Formula; Symmetry; System; Functional; Result; observed
Ru2TaTi; Fm-3m; at 3 GPa; DFT-PBE; "lattice constant a 6.230 Å; density 11.84 g/cm³; mean distance to the nearest neighbour 2.698 Å; shortest distance from Ti to its first shell of neighbours 2.698 Å; longest distance from Ti to its first shell of neighbours 2.698 Å; change in volume -1.240 %"; -
Au2GdSb2; P2_1/m; -; PBE+U; "lattice constant a 4.656 Å; lattice constant b 4.558 Å; lattice constant c 12.02 Å; β of the conventional cell 98.70 °"; -
Bi2Mg2Yb; P-3m1; -1.2% biaxial strain in the (0001) plane; DFT-PBE; "lattice constant a 4.708 Å; lattice constant c 7.718 Å; density 7.168 g/cm³; mean distance to the nearest neighbour 2.989 Å; shortest distance from Bi to its first shell of neighbours 2.918 Å; longest distance from Bi to its first shell of neighbours 3.273 Å"; unstrained Bi2Mg2Yb (CaAl2Si2 type, trigonal, P-3m1): a = 4.732, c = 7.665 Å (300 K, neutron powder diffraction)
Zn2CaSb2; P-3m1; at 1 GPa; DFT-r2SCAN; "lattice constant a 4.420 Å; lattice constant c 7.409 Å; density 5.490 g/cm³; mean distance to the nearest neighbour 2.779 Å; shortest distance from Sb to its first shell of neighbours 2.677 Å; longest distance from Sb to its first shell of neighbours 2.776 Å"; Zn2CaSb2 (P-3m1) at ambient pressure: a = 4.441, c = 7.464 Å (diffraction)
Ni2Pt2GeSi3; Pm; +1.2% uniaxial strain along [001]; DFT-PBE; "lattice constant a 5.452 Å; lattice constant b 3.477 Å; lattice constant c 5.989 Å; density 9.717 g/cm³; mean distance to the nearest neighbour 2.373 Å; shortest distance from Ni to its first shell of neighbours 2.315 Å"; -
Li2GeO3; Cmc21; +0.5% biaxial strain in the (010) plane; DFT-PBE; "lattice constant a 9.740 Å; lattice constant b 5.508 Å; lattice constant c 4.956 Å; density 3.360 g/cm³; mean distance to the nearest neighbour 1.828 Å; shortest distance from O to its first shell of neighbours 1.738 Å"; "Li2GeO3 (Cmc21): a = 9.634, b = 5.481, c = 4.843 Å (diffraction, on the paper's own axes); unstrained Li2GeO3 (Cmc21): density 3.53 g/cm³ (294 K)"
SiO2; Pna2_1; +1.2% uniaxial strain along [010]; DFT-PBEsol; "lattice constant a 5.104 Å; lattice constant b 7.153 Å; lattice constant c 5.064 Å; density 2.159 g/cm³; mean distance to the nearest neighbour 1.620 Å; shortest distance from O to its first shell of neighbours 1.619 Å"; unstrained SiO2 (tridymite, orthorhombic): density 2.27 g/cm³
Mn9Nd3Si2Sb3; P-62m; -; DFT-PBE; "lattice constant a 9.550 Å; lattice constant c 3.788 Å"; -
Ni3FeB2; Fmm2; +0.75% biaxial strain in the (100) plane; DFT-PBE; "lattice constant a 4.193 Å; lattice constant b 7.179 Å; lattice constant c 7.123 Å; density 7.854 g/cm³; mean distance to the nearest neighbour 2.134 Å; shortest distance from B to its first shell of neighbours 2.097 Å"; -
beta-MgCl2; -; -; PBE+D3(BJ); "lattice constant a 3.616 Å; lattice constant c 5.848 Å; density 2.388 g/cm³; mean distance to the nearest neighbour 2.500 Å; shortest distance from Mg to another atom 2.500 Å"; "a = 3.641, c = 5.927 Å (diffraction); MgCl2 (hexagonal, R-3m): density 2.325 g/cm³ (observed)"
Ti2Sn2S5Se3; Pm; -1.6% uniaxial strain along [100]; r2SCAN+D3(BJ); "lattice constant a 6.258 Å; lattice constant b 3.597 Å; lattice constant c 11.92 Å; density 4.520 g/cm³; mean distance to the nearest neighbour 2.499 Å; shortest distance from Sn to its first shell of neighbours 2.539 Å"; -
CdCu2GeSe4; I-42m; -; DFT-PBE; "lattice constant a 5.835 Å; lattice constant c 11.24 Å; density 5.451 g/cm³; mean distance to the nearest neighbour 2.467 Å"; a = 5.748, c = 11.053 Å (α, stannite type), density 5.707 g/cm³ (stannite, 300 K, X-ray)
Cd4Pt3; C2/m; -1.5% biaxial strain in the (001) plane; DFT-PBE; "lattice constant a 12.36 Å; lattice constant b 4.405 Å; lattice constant c 5.654 Å; density 11.82 g/cm³; mean distance to the nearest neighbour 2.736 Å; shortest distance from Pt to its first shell of neighbours 2.708 Å"; -
NiPtV; Imm2; -3.6% biaxial strain in the (010) plane; DFT-PBE; "lattice constant a 2.591 Å; lattice constant b 3.830 Å; lattice constant c 7.732 Å; density 13.19 g/cm³; mean distance to the nearest neighbour 2.571 Å; shortest distance from Ni to its first shell of neighbours 2.581 Å"; -
ScTaO4; Cmc21; -; DFT-r2SCAN; "lattice constant a 3.734 Å; lattice constant b 15.64 Å; lattice constant c 5.219 Å; density 6.317 g/cm³; mean distance to the nearest neighbour 1.957 Å; shortest distance from Sc to its first shell of neighbours 2.076 Å"; -
cubic HgTe; F-43m; -; DFT-PBEsol; "lattice constant a 6.528 Å; density 7.835 g/cm³; mean distance to the nearest neighbour 2.827 Å"; a = 6.429 Å (sphalerite, 298 K), density 8.09 g/cm³ (coloradoite, calculated from X-ray cell)
Ga3Ru6EuGe; P-6m2; -; PBE+U; "lattice constant a 7.129 Å; lattice constant c 4.073 Å"; -
TlFeGaF6; P42nm; -; PBE+U; "lattice constant a 5.263 Å; lattice constant c 9.954 Å"; -
CO2; P6_222; at 6 GPa; DFT-PBE; "lattice constant a 4.246 Å; lattice constant c 4.635 Å; density 3.030 g/cm³; mean distance to the nearest neighbour 1.388 Å; mean distance from the C site to its 4 nearest neighbours 1.388 Å"; CO2 (solid, Pa-3) at ambient pressure: density 1595.2 kg/m³ (173.15 K, solid at equilibrium with its vapour)
CdZnSeTe; P3m1; -3% uniaxial strain along [1-100]; DFT-PBE; "lattice constant a 4.279 Å; lattice constant c 7.184 Å; density 5.485 g/cm³; mean distance to the nearest neighbour 2.568 Å; shortest distance from Se to its first shell of neighbours 2.483 Å; longest distance from Se to its first shell of neighbours 2.676 Å"; -
W3MoS8; Imm2; -; PBE+D3(BJ); "lattice constant a 3.153 Å; lattice constant b 24.23 Å; lattice constant c 5.461 Å; density 7.196 g/cm³; mean distance to the nearest neighbour 2.404 Å"; -
Cd3SrF8; Pm-3m; at 2 GPa; DFT-PBEsol; "lattice constant a 5.455 Å; density 5.902 g/cm³; mean distance to the nearest neighbour 2.349 Å; shortest distance from F to its first shell of neighbours 2.342 Å; longest distance from F to its first shell of neighbours 2.800 Å; change in volume -1.900 %"; -
Zr3Si3N8; R3; -4.5% biaxial strain in the (0001) plane; DFT-PBEsol; "lattice constant a 8.773 Å; lattice constant c 6.892 Å; density 5.097 g/cm³; mean distance to the nearest neighbour 1.797 Å; shortest distance from Zr to its first shell of neighbours 1.977 Å; longest distance from Zr to its first shell of neighbours 2.269 Å"; -
TiZrPb2O6; Fm-3m; -; DFT-PBEsol; "lattice constant a 8.052 Å; density 8.263 g/cm³; mean distance to the nearest neighbour 2.143 Å"; -
Zn3Sm4EuBe2; P4/mmm; -; PBE+U; "lattice constant a 3.598 Å; lattice constant c 18.23 Å"; -
Mn3FeSi2O8; P21; -; PBE+U; "lattice constant a 4.948 Å; lattice constant b 10.69 Å; lattice constant c 6.283 Å; β of the conventional cell 90.00 °"; -
InNO4; P3_221; -3% uniaxial strain along [11-20]; DFT-PBE; "lattice constant a 4.426 Å; lattice constant c 11.12 Å; density 5.190 g/cm³; mean distance to the nearest neighbour 1.518 Å; shortest distance from N to its first shell of neighbours 1.376 Å; longest distance from N to its first shell of neighbours 1.396 Å"; -
ZrHfGeSiO8; I-4; -1.6% biaxial strain in the (001) plane; DFT-PBE; "lattice constant a 4.759 Å; lattice constant c 10.80 Å; density 6.768 g/cm³; mean distance to the nearest neighbour 1.785 Å; shortest distance from O to its first shell of neighbours 1.663 Å; longest distance from O to its first shell of neighbours 1.774 Å"; -
GaAu4La2Sb; R-3m; +2.4% biaxial strain in the (10-10) plane; DFT-PBEsol; "lattice constant a 4.935 Å; lattice constant c 24.83 Å; density 11.63 g/cm³; mean distance to the nearest neighbour 2.885 Å; shortest distance from La to its first shell of neighbours 2.965 Å; longest distance from La to its first shell of neighbours 3.625 Å"; -
ZnSiN2; R3m; -; DFT-PBE; "lattice constant a 3.083 Å; lattice constant c 15.67 Å; density 4.690 g/cm³; mean distance to the nearest neighbour 1.789 Å"; -
PbSi7C4Ge4; P3m1; -; rev-vdW-DF2; "lattice constant a 3.074 Å; lattice constant c 30.96 Å; density 4.867 g/cm³; mean distance to the nearest neighbour 2.191 Å"; -
Co2NiSi6; Immm; -; DFT-PBEsol; "lattice constant a 3.760 Å; lattice constant b 5.334 Å; lattice constant c 11.30 Å; density 5.058 g/cm³; mean distance to the nearest neighbour 2.298 Å"; -